GGA-PBEsol predicts that Sr$_{3}$PtO$_{4}$ (I4/mmm, No. 139) (on the lattice of Ba3PtO4) (remark: without LO-TO splitting) has a highest zone-center phonon of 573 cm⁻¹. PET-MAD-S 1.6 (machine-learned potential) predicts that ordered Sn$_{0.25}$Si$_{0.75}$ (P-4m2, No. 115) (at 2 GPa) (remark: without LO-TO splitting) has a highest zone-center phonon of 476 cm⁻¹. GFN1-xTB (tight binding) predicts that Nb$_{7}$Au (P4/mmm, No. 123) (remark: without LO-TO splitting) has a highest zone-center phonon of 197 cm⁻¹. HSE06 predicts that AgCuIn$_{2}$Te$_{4}$ (I-4, No. 82) (at 4 GPa) (remark: without LO-TO splitting) has a highest zone-center phonon of 194 cm⁻¹. r²SCAN predicts that LaYTa2O8 (P2) (+1.2% biaxial strain in the (001) plane) (remark: without LO-TO splitting) has a highest zone-center phonon of 794 cm⁻¹. PET-MAD-S 1.6 (machine-learned potential) predicts that GaAl$_{3}$N$_{3}$P (Cm, No. 8) (+3% biaxial strain in the (010) plane) (remark: without LO-TO splitting) has a highest zone-center phonon of 655 cm⁻¹. r²SCAN predicts that ordered PbSe$_{0.75}$S$_{0.25}$ (Cm, No. 8) (on the lattice of Sn4Se3S) (remark: without LO-TO splitting) has a highest zone-center phonon of 277 cm⁻¹. r²SCAN gives NbCr$_{2}$C$_{2}$ (R-3m, No. 166) (+0.75% uniaxial strain along [1-100]) (remark: without LO-TO splitting) a highest zone-center phonon of 608 cm⁻¹. GGA-PBEsol gives LaPdZnGe$_{2}$ (I-4m2, No. 119) (+1% biaxial strain in the (110) plane) (remark: without LO-TO splitting) a highest zone-center phonon of 231 cm⁻¹. HSE12s gives VAu (P4/nmm, No. 129) (at 16 GPa) (remark: doubtful; without LO-TO splitting) a highest zone-center phonon of 286 cm⁻¹. PET-OMat-S (machine-learned potential) gives Pt$_{2}$B (P6$_{3}$/mmc, No. 194) (+3.38% shear strain between [0001] and [11-20]) (remark: without LO-TO splitting) a highest zone-center phonon of 474 cm⁻¹. PET-OMat-S (machine-learned potential) gives spinel Mg$_{2}$GeO$_{4}$ (at 6 GPa) (remark: without LO-TO splitting) a highest zone-center phonon of 747 cm⁻¹. As measured, Mg2GeO4 (Fd-3m) at ambient pressure has a highest zone-centre phonon of 777 cm⁻¹ (powder, Raman). GGA-PBEsol predicts that In$_{3}$Ga$_{3}$Sb$_{2}$P$_{4}$ (Cm, No. 8) (+0.8% biaxial strain in the (001) plane) (remark: without LO-TO splitting) has a highest zone-center phonon of 338 cm⁻¹. SevenNet-0 (machine-learned potential) predicts that Gd$_{3}$ScO (Pm-3m, No. 221) (at 1.5 GPa) (remark: not the ground state; without LO-TO splitting) has a highest zone-center phonon of 166 cm⁻¹. r²SCAN predicts that AgGaSe$_{2}$O$_{8}$ (C2/m, No. 12) (remark: without LO-TO splitting) has a highest zone-center phonon of 960 cm⁻¹. GGA-PBEsol gives CsCdP (P-6m2) (remark: without LO-TO splitting) a highest zone-center phonon of 270 cm⁻¹. r²SCAN predicts that Zr$_{4}$PdAu (I422, No. 97) (remark: without LO-TO splitting) has a highest zone-center phonon of 222 cm⁻¹. HSE06 gives Sr2Ag (Pnnm) (at 1 GPa) (remark: without LO-TO splitting) a highest zone-center phonon of 130 cm⁻¹. PET-MAD-S 1.6 (machine-learned potential) predicts that AuAgCl6 (R-3) (remark: without LO-TO splitting) has a highest zone-center phonon of 304 cm⁻¹. SevenNet-l3i5 (machine-learned potential) gives Pb$_{2}$Hg$_{2}$Se$_{3}$Te (P3m1, No. 156) (remark: without LO-TO splitting) a highest zone-center phonon of 143 cm⁻¹. GGA-PBEsol predicts that ordered WSi$_{0.5}$Ge$_{0.5}$ (Cmmm, No. 65) (remark: without LO-TO splitting) has a highest zone-center phonon of 391 cm⁻¹. HSE12 predicts that Ca$_{2}$ScO$_{3}$ (Immm, No. 71) (remark: without LO-TO splitting) has a highest zone-center phonon of 439 cm⁻¹. HSE06 gives ZnInSn (P4/nmm) (on the lattice of ZnInGa) (remark: without LO-TO splitting) a highest zone-center phonon of 214 cm⁻¹. PET-OMAD-S (machine-learned potential) gives AgZnGaS$_{3}$ (Cm, No. 8) (remark: without LO-TO splitting) a highest zone-center phonon of 377 cm⁻¹. PET-OMAD-S (machine-learned potential) predicts that La$_{2}$PtGa$_{3}$ (Imm2, No. 44) (remark: without LO-TO splitting) has a highest zone-center phonon of 230 cm⁻¹. SevenNet-l3i5+D3(BJ) (machine-learned potential) gives BiInSb$_{2}$S$_{6}$ (R3m, No. 160) (remark: without LO-TO splitting) a highest zone-center phonon of 286 cm⁻¹. SevenNet-0+D3(BJ) (machine-learned potential) gives Be$_{4}$IrGa (F-43m, No. 216) (remark: without LO-TO splitting) a highest zone-center phonon of 803 cm⁻¹. rVV10 predicts that As$_{4}$Se$_{3}$ (R-3m, No. 166) (at 4.5 GPa) (remark: without LO-TO splitting) has a highest zone-center phonon of 260 cm⁻¹. rVV10 predicts that In$_{2}$S$_{2}$Te (R3m, No. 160) (remark: without LO-TO splitting) has a highest zone-center phonon of 244 cm⁻¹. HSE06 predicts that ScGa2 (Cmcm) (remark: without LO-TO splitting) has a highest zone-center phonon of 276 cm⁻¹. SevenNet-0 (machine-learned potential) predicts that TaGe$_{2}$ (P6$_{2}$22, No. 180) (remark: without LO-TO splitting) has a highest zone-center phonon of 216 cm⁻¹. HSE06 gives TiTaCu (P4/nmm, No. 129) (remark: without LO-TO splitting) a highest zone-center phonon of 256 cm⁻¹.